Q: What does SevenNet-0 (machine-learned potential) give for cubic Au₃CdNiSe₄ [P4̄3m, No. 215]?
A: The volume is 25.9 A^3/atom.

Task: estimate the r²SCAN result for hexagonal TiWN₂ [P6̄m2, No. 187] (P6̄m2 atomic arrangement with 25% mixed pairs).
Answer: unit-cell parameter a 2.862 Å, lattice parameter c 16.86 Å, ρ_calc 10.82 g/cc and mean distance to the closest neighbouring atom 2.152 Å

Q: What does WC give for LiVF3 [R-3] (remark: doubtful)?
A: The electron effective mass is 4.88 m_0.

Q: What does PBE give for rhombohedral V₃InO₆ [R3, No. 146]?
A: The ρ_calc is 2.607 g/cc, the mean distance to the closest neighbouring atom is 1.773 Å, the unit-cell parameter a is 6.070 Å, the lattice parameter c is 21.78 Å and the average distance from the In site to its 3 nearest neighbors is 2.130 Å.

Q: What does MACE-MPA-0 (machine-learned potential) give for orthorhombic Mn₂Fe₃ [Fmmm, No. 69]?
A: The volume is 11.2 A^3/atom.

Task: estimate the LDA result for monoclinic ordered Sc₀.₅Ga₀.₅N [Cm, No. 8] ((001) biaxial strain, ε∥ = -2.25%, ε⊥ = 0).
Answer: mean distance to the closest neighbouring atom 1.940 Å, shortest Sc–neighbor distance in the first coordination shell 1.997 Å and distance from Sc to its farthest first-shell neighbor 2.116 Å

Task: estimate the PBEsol result for orthorhombic Ru₂IrNi [Pmm2, No. 25].
Answer: distance from Ir to its farthest first-shell neighbor 2.703 Å

Q: What does PBEsol give for monoclinic ordered Ge₀.₅Si₂.₅N₄ [Pm, No. 6] ((001) plane strained biaxially by -1.5%)?
A: The harmonic mean of the directional hole effective masses is 1.150 m_0, the strain-induced change in total energy is 6.927 meV/atom and the mean biaxial stress (tension positive) is -6.836 GPa.

Task: estimate the MEAM (force field) result for Ni [Im-3m] (at 2.5 GPa).
Answer: volume 10.8 A^3/atom
When Ni (Fm-3m) at ambient pressure is measured, the volume is 10.94 Å³/atom (diffraction).

Q: What does LDA give for zinc-blende aluminum arsenide ((110) biaxial strain, ε∥ = -4.5%, ε⊥ = 0)?
A: The strain-induced change in total energy is 55.65 meV/atom and the mean biaxial stress (tension positive) is -9.661 GPa.

Task: estimate the HSE06@PBE result for rhombohedral Rb₄PtPdF₁₂ [R3̄m, No. 166] (6 GPa).
Answer: calculated minimum direct energy gap 3.745 eV

Q: What does r2SCAN+D3(BJ) give for monoclinic HfPtSe₄ [C2/m, No. 12] ((100) plane strained biaxially by -1%)?
A: The strain-induced change in total energy is 2.006 meV/atom and the mean biaxial stress (tension positive) is -1.302 GPa.